DFT results

Q: What does r2SCAN+D3(BJ) give for PtS$_{4}$Zr in #10 (+1% biaxial strain parallel to (100))?
A: The m$_{e}$* is 0.46 m_e.

Q: What does r2SCAN give for Cu2ZnSiTe4 in Ama2?
A: The volume per atom is 26.6 Å³ per atom.

Q: What does PBEsol give for CuPS3 in P42/mnm (at 1 GPa)?
A: The volume per atom is 19.7 Å³ per atom.

Q: What does PET-OMat-S (machine-learned potential) give for ordered Mg$_{6}$AgAl$_{0.5}$Ga$_{0.5}$ in #65 (-1% biaxial strain parallel to (001))?
A: The volume per atom is 20.8 Å³ per atom.

Task: estimate the r2SCAN+SOC result for C$_{2}$P$_{2}$Ta$_{3}$V in #164 (remark: doubtful: it includes the strain energy of another functional's geometry).
Answer: formation energy from the elements -0.83 eV atom⁻¹

Q: What does HSE06+D3 give for Cl in #64 (remark: doubtful)?
A: The harmonic mean of the directional hole effective masses is 2.466 m_e.

Task: estimate the HSE06 result for Gd3Ag3Si2Ge in P-62m.
Answer: volume per atom 20.9 Å³ per atom

Q: What does PBEsol give for Pd$_{3}$Sb$_{2}$Sn$_{3}$ in #166?
A: The D(E) averaged from about 0.2 eV below to about 0.2 eV above E$_{F}$ is 0.493 states/eV per atom.

Task: estimate the PET-OMAD-S+D3(BJ) (machine-learned potential) result for AsCaMgPSr in #36.
Answer: formation energy from the elements -1.14 eV atom⁻¹

Q: What does rev-vdW-DF2 give for At$_{3}$P in #148 (+1.5% biaxial strain parallel to (0001)) (remark: doubtful)?
A: The m$_{e}$* is 0.31 m_e.

Task: estimate the MACE-MPA-0 (machine-learned potential) result for CuSbU in #194 (remark: doubtful: the cell is unstable against strain in DFT).
Answer: G$_{Hill}$ 26.21 GPa, Young's modulus E in the Hill approximation 71.40 GPa, C11 112.7 GPa, C12 94.16 GPa, C13 57.47 GPa and C33 134.7 GPa

Task: estimate the SevenNet-l3i5 (machine-learned potential) result for ordered Sr$_{0.5}$Ca$_{0.5}$Lu$_{2}$O$_{4}$ in #38.
Answer: incompressibility 125 GPa

Q: What does LDA give for zinc-blende GaSb in #216?
A: The incompressibility is 56 GPa.
Experimentally, GaSb (F-43m) has a bulk modulus of 57 GPa (zincblende).

Q: What does PBEsol give for CCoN$_{2}$ in #194?
A: The volume per atom is 8.5 Å³ per atom.

Q: What does PET-OMat-S (machine-learned potential) give for Co$_{4}$Cr$_{3}$Fe in #139 (+3% biaxial strain parallel to (001))?
A: The volume per atom is 11.3 Å³ per atom.

Q: What does rev-vdW-DF2 give for AuC$_{2}$GeMo$_{4}$ in #187?
A: The volume per atom is 13.8 Å³ per atom.

Q: What does r2SCAN give for Ba$_{3}$Fe$_{2}$O$_{9}$Sc in #164?
A: The formation energy from the elements is -2.56 eV atom⁻¹.

Task: estimate the PBEsol result for O$_{12}$Sc$_{6}$W in #148.
Answer: computed direct band gap 3.303 eV

Q: What does HSE06 give for Ag$_{2}$HgSSiTe$_{3}$ in #8?
A: The computed energy gap is 1.12 eV.

Q: What does r2SCAN+rVV10 give for PdNi3Au3In3 in P3m1 (-2.4% biaxial strain in the (0001) plane, other dimensions held)?
A: The D(E) averaged from about 0.2 eV below to about 0.2 eV above E$_{F}$ is 0.467 states/eV per atom.

Task: estimate the r2SCAN+rVV10 result for PtSe$_{4}$Te in #12.
Answer: G$_{Hill}$ 16.32 GPa, Young's modulus E in the Hill approximation 42.41 GPa and ν$_{VRH}$ 0.300

Task: estimate the PET-OMAD-S+D3(BJ) (machine-learned potential) result for Hf2Sn2S7Se in P3m1.
Answer: volume per atom 21.0 Å³ per atom

Task: estimate the LDA result for C$_{5}$H$_{10}$N$_{2}$NiO$_{8}$ in #2 (2 GPa).
Answer: volume per atom 8.1 Å³ per atom
Measurements on C5H10N2NiO8 (P-1) at ambient pressure find a volume of 9.37 Å³/atom (200 K, diffraction).

Q: What does MGGAC give for ordered AlP$_{0.875}$As$_{0.125}$ in #42?
A: The m$_{e}$* is 0.33 m_e.